Calculated properties

Crystal  Space group  System  Method  Average volume per atom [Å^3/atom]  experiment
CaGa2HfO6  R-3, rhombohedral  at 3 GPa  DFT (r2SCAN)  12.8  -
Fe2CoNi2  R-3m, rhombohedral  +1.5% biaxial strain in the (0001) plane  MEAM (force field)  11.5  -
MgV2O4  Imma, orthorhombic  -  DFT (PBE)  10.7  MgV2O4 (Fd-3m): volume 10.66 Å³/atom (diffraction)
B1 SrS  -  at 4.5 GPa  PET-OMat-S (machine-learned potential)  25.7  SrS (Fm-3m) at ambient pressure: volume 27.26 Å³/atom (diffraction)